First-principles data

Q: What does MS0 give for vanadium incorporated on the ruthenium sublattice in TiSi2-type RuAl₂ (1/8 substitution)?
A: The total magnetization of the cell is 2.969 Bohr magnetons and the maximum local spin moment is 2.026 Bohr magnetons.

Q: What does BEEF-vdW give for a slab model of the (100) surface of LaZn₂GaAl (~10 Å thick ({100} of the parent tetragonal lattice))?
A: The DOS near EF (about ±0.2 eV) is 0.582 states/eV per atom.

Task: estimate the r2SCAN result for a slab model of the (010) surface of LaIrAl (thickness: approx. 8 Å, indexing: ordered cell).
Answer: workfunction 3.06 eV

Task: estimate the r²SCAN+rVV10+SOC result for Sr₂Ag₃AlSn₄ [P4̄m2].
Answer: DOS near EF (about ±0.4 eV) 0.254 states/eV per atom

Q: What does PBEsol give for oxygen incorporated on the fluorine sublattice in Rb₂ScAgF₆ [I4/mmm] (1/18 substitution)?
A: The substitution energy is 3.15 eV.

Q: What does r2SCAN give for lead incorporated on the indium sublattice in InSn₃ [I4/mmm] (1/8 substitution) (remark: doubtful)?
A: The DOS near EF (about ±0.4 eV) is 0.458 states/eV per atom.

Q: What does r2SCAN give for cobalt incorporated on the palladium sublattice (site 1 of 4) in Pd₁₃Al₉ [P3̄m1] (1/26 substitution)?
A: The DOS near EF (about ±0.4 eV) is 0.295 states/eV per atom, the spin polarization near the Fermi level is -1.90 %, the total magnetization of the cell is 2.031 Bohr magnetons and the maximum local spin moment is 2.022 Bohr magnetons.

Q: What does r2SCAN give for YSc3GaN5 [Imm2]?
A: The electron effective mass m* is 0.33 mₑ.

Q: What does HLE16 give for Ca substituting for Na in NaNiSO4F [C2/c] (1 in 4) (remark: not the ground state)?
A: The total magnetization of the cell is 7 Bohr magnetons and the maximum local spin moment is 1.491 Bohr magnetons.

Task: estimate the r2SCAN result for a (100)-oriented Ir₂CuO₆ surface [P4₂/mnm] (t_film = 6.7 Å).
Answer: workfunction 6.60 eV

Task: estimate the LDA+U+SOC result for CsNiI₃ [P6₃/mmc] (remark: not the ground state).
Answer: theoretical Eg 0.94 eV
Experiment gives CsNiI3 (P63/mmc) an optical gap of 1.47 eV (powder, diffuse reflectance).

Task: estimate the v2-sregTM result for Pd substituting for Ni in CoNi2Au3Sn6 [C2/m] (25% Pd).
Answer: DOS near EF (about ±0.4 eV) 0.487 states/eV per atom